According to r²SCAN+U, CdNiPtO4 (P4_122) has an E_f of -1.10 eV per atom.
At the r²SCAN+U level, Ac2MnO4 (P4_2/ncm) shows a V/N of 15.8 Å³/atom.
At the DFT (r2SCAN) level, the (010) facet of K4ZnSeS2 (P-1) shows an ionisation energy of 3.02 eV.
According to r²SCAN+D4, the (0001) facet of 1T-titanium ditelluride (P-3m1) has a work function Φ of 4.99 eV. Measurements on TiTe2 (1T-CdI2 type, P-3m1) find a work function of 5.5 eV ((001) face, very-low-energy electron diffraction).
At the r²SCAN+rVV10 level, LaIn14As (P4/mmm) shows a ratio of the second-largest to the largest principal plasma energy of 1, a planar-surface α_s of 12 %, a visible light transmission (VLT) at 10 nm film thickness of 16 %, a −ε_1/ε_2 at 532 nm of 2.49, an optical reflectance for 532 nm light of 87 % and a ΔR between polarizations at 532 nm of 1 points.
At the DFT (r2SCAN) level, MgBeSiO4 (Cmcm) (remark: without LO-TO splitting) shows an ω_max(Γ) of 965 1/cm.
At the DFT (r2SCAN) level, TiNi3H (Pm-3m) shows a V/N of 9.7 Å³/atom.
At the Boltzmann equation in the hybrid HSE06 level, Al2S3 (Cmc21) (temperature: 300) shows a HSE06-BTE ⟨κ_l⟩ at 300 K of 10.87 W m⁻¹ K⁻¹, a phonon thermal conductivity κ_ph at 300 K in the direction of poorest heat conduction, calculated with HSE06 of 8.70 W m⁻¹ K⁻¹, a κ_L,max/κ_L,min at 300 K (HSE06, BTE) of 1.53, an average phonon broadening relative to mode frequency at 300 K from the BTE with the HSE06 hybrid functional of 0.95 % and a relative coherence contribution to the lattice thermal conductivity at 300 K (BTE, HSE06) of 1.47 %.
At the DFT (r2SCAN) level, Cs3Sc(BO3)2 (P2_1/c) shows a V/N of 19.4 Å³/atom.
According to DFT (r2SCAN), the (010) facet of Ba3Al6Si2O16 (P1) has a surface energy per unit area of 1.24 J/m².
According to r²SCAN+rVV10, Cu2HgGeTe3S (Cm) (remark: only rough, in a semimetal) has a ratio of the second-largest to the largest principal plasma energy of 0.85.
At the DFT (r2SCAN) level, LiSm9Ir4O24 (I4_1) shows a V/N of 13.1 Å³/atom.
According to Boltzmann equation in PET-MAD, on a structure that the potential relaxed and DFT didn't, LaSiAsO6 (P312) (temperature: 300) has a MLIP-BTE ⟨κ_lat⟩ at 300 K of 10.71 W m⁻¹ K⁻¹, a BTE-calculated κ_latt in the direction of easiest heat flow at 300 K (ML interatomic potential) of 11.97 W m⁻¹ K⁻¹, a MLIP-BTE phonon thermal conductivity at 300 K, minimised over all directions of 8.19 W m⁻¹ K⁻¹, a κ_L anisotropy (max/min) at 300 K from the phonon BTE with an ML potential of 1.46, a Tr(κ_L)/3 of the isotope-pure crystal at 300 K from the phonon Boltzmann equation with an ML interatomic potential of 10.73 W m⁻¹ K⁻¹ and a MLIP-BTE average phonon linewidth normalized by frequency at 300 K of 1.16 %.
According to DFT (r2SCAN), AuSn2P3 (Cc) has a total magnetic moment per atom of 0.00 Bohr magnetons per atom.
At the Boltzmann equation in the hybrid HSE06 level, CuAu-I ordered InGaAs2 (P-4m2) (temperature: 300) shows a HSE06-BTE ⟨κ_l⟩ at 300 K of 21.52 W m⁻¹ K⁻¹, a min. principal κ_L (300 K, BTE, HSE06) of 19.34 W m⁻¹ K⁻¹, a κ_L,max/κ_L,min at 300 K (HSE06, BTE) of 1.17, an average phonon broadening relative to mode frequency at 300 K from the BTE with the HSE06 hybrid functional of 0.78 % and a relative coherence contribution to the lattice thermal conductivity at 300 K (BTE, HSE06) of 0.24 %. When In0.5Ga0.5As (alloy, F-43m) is measured, the thermal conductivity is 0.05 W/(cm K), or 5 W/(m K) (polycrystal, lattice part, minimum of the alloy series).
According to r²SCAN+rVV10, LiCu3Bi8Te2 (P3m1) has a total magnetic moment per atom of 0.00 Bohr magnetons per atom.
According to DFT (r2SCAN), Ag2InGaTe2Se2 (P1) has an elastic shear modulus of 16 GPa and an E of 43 GPa.
According to DFT (r2SCAN), NaSrI2Br (Pnma) has a V/N of 35.2 Å³/atom.
According to DFT (r2SCAN), the (10-12) facet of LiWN2 (P6_3/mmc) has a surface energy per unit area of 1.07 J/m².
At the AMSET (r²SCAN's bands fitted to HSE06's, with spin-orbit coupling) level, ZnNiO3 (R-3) (temperature: 600, bands: hse06, carriers: electrons, doping: 21) shows an AMSET-calculated electron mobility μ_e at 600 K of 3 cm²/Vs, a μ_e (AMSET, 600 K, second-best axis) of 2 cm²/Vs, a Fröhlich scattering fraction for electrons in the impurity-free crystal at 600 K of 90 %, an electron POP scattering rate at 600 K (undoped crystal) of 180.1 per ps, a μ_e (AMSET, n = 10²¹ cm⁻³, T = 600 K) of 6 cm²/Vs and an AMSET-predicted electronic conductivity at 10²¹ electrons/cm³ and 600 K of 888 S/cm.
At the DFT (r2SCAN) level, the (0001) facet of Sr2IrIn2As3 (P-6m2) shows a work function Φ of 4.53 eV.
At the DFT (r2SCAN) level, MnFeGe (I4mm) shows a maximum local magnetic moment of 3.27 Bohr magnetons, a saturation magnetization of 1.65 T, an absolute value of the spin polarization at E_F of 39 % and an energy by which FM order is favored over the best competing order of 68.6 meV per magnetic atom.
According to r²SCAN+U, AgPb2Zn2GaW2O12 (Ibca) has a ρ of 8.09 g/cm3 and a signed distance to the hull of all other phases (positive above) of 73 meV per atom.
At the DFT (r2SCAN) level, LiGa2Al3O8 (P4_332) shows a V/N of 9.2 Å³/atom.
According to r²SCAN+rVV10, Ta5Se8 (C2/m) has an E_f of -0.87 eV per atom.
According to DFT (r2SCAN), Na2PtIn (F-43m) has a total magnetic moment per atom of 0.00 Bohr magnetons per atom.
At the a model fitted to full electron-phonon transport (PBEsol, on bands fitted to HSE06's, with spin-orbit coupling) level, tungsten diselenide (P-6m2) (carriers: electrons) shows a peak directionally averaged thermoelectric power factor for electrons, predicted by a model fit to full matrix elements of 80 μW/(cm K²).
According to DFT (r2SCAN), Tl2Ba2Bi2Mg11F34 (P-1) has a ρ of 4.97 g/cm3, a signed distance to the hull of all other phases (positive above) of 29 meV per atom and an atomisation energy per atom of 4.72 eV per atom.
At the r²SCAN+U level, CuHg3O4 (C2/c) shows a maximum local magnetic moment of 0.64 Bohr magnetons, a saturation magnetization of 0.00 T and an energy by which FM order is favored over the best competing order of -8 meV per magnetic atom.
At the DFT (r2SCAN) level, Na2In2Bi2Sb5As (P21/m) shows a calculated band-gap energy of 0.43 eV.
According to DD-RSH-CAM, MnAlSi (I4mm) has a calculated band-gap energy of 2.39 eV.
According to DFT (r2SCAN), SrRuO3 (Pnma) has a maximum local magnetic moment of 1.13 Bohr magnetons, a saturation magnetization of 0.38 T, an absolute value of the spin polarization at E_F of 100 % and an energy by which FM order is favored over the best competing order of 81 meV per magnetic atom. As measured, it has an ordered moment of 1.4 μB (perovskite, for Ru, neutron diffraction) and a saturation magnetisation of 0.2 T.